1. VCrC (space group P-31m): DFT (PBEsol) average volume per atom 10.1 Å³ per atom
2. La₈Sb₃As₂S₃ (space group C2/m): DFT (r2SCAN) average volume per atom 30.4 Å³ per atom
3. Ag₆AsPS₆ (space group R3), under 0.5 GPa pressure: DFT (r2SCAN) average volume per atom 21.1 Å³ per atom
4. TaSe₅ (space group Cmcm), +1% equibiaxial strain in (100): rVV10 average volume per atom 26.1 Å³ per atom
5. Nb₃MoN₄ (space group P6̄m2): DFT (r2SCAN) average volume per atom 10.5 Å³ per atom
6. C₈H₄N₂S₂ (space group P2₁/c), under 2 GPa pressure: r2SCAN+rVV10 average volume per atom 10.2 Å³ per atom [measured: C8H4N2S2 (P21/c) at ambient pressure: volume = 11.69 Å³/atom (153 K, diffraction)]
7. In2TeSe (space group P3m1): HSE06+D3 average volume per atom 33.1 Å³ per atom
8. CdZn₄Se₃Te₂ (space group Cm), +0.8% equibiaxial strain in (001): DFT (PBEsol) average volume per atom 25.7 Å³ per atom
9. CuSn (space group I4/mmm): r2SCAN+rVV10 average volume per atom 18.9 Å³ per atom [measured: CuSn (P63/mmc): volume = 19.33 Å³/atom (diffraction)]
10. Ni₂Cu₃Pt₃Al₂ (space group Pm): DFT (PBEsol) average volume per atom 13.0 Å³ per atom
11. InAl₃BAs₅ (space group R3m): PET-MAD-S 1.6 (machine-learned potential) average volume per atom 22.1 Å³ per atom
12. Nb5Mo3 (space group P4/mmm): PET-MAD-S 1.6 (machine-learned potential) average volume per atom 17.3 Å³ per atom
13. CuZnAs (space group P6₃mc), -1.5% equibiaxial strain in (112̄0): SevenNet-0 (machine-learned potential) average volume per atom 17.9 Å³ per atom
14. CsRbAg₂SSe (space group Amm2): PET-MAD-S 1.6+D3(BJ) (machine-learned potential) average volume per atom 35.5 Å³ per atom
15. cubic perovskite KNbO₃, +0.5% axial strain in the [001] direction: DFT (PBEsol) average volume per atom 12.6 Å³ per atom [measured: unstrained KNbO3 (P4mm): volume = 12.98 Å³/atom (diffraction)]
16. La₂AgHg (space group Fm3̄m): SG4 average volume per atom 27.4 Å³ per atom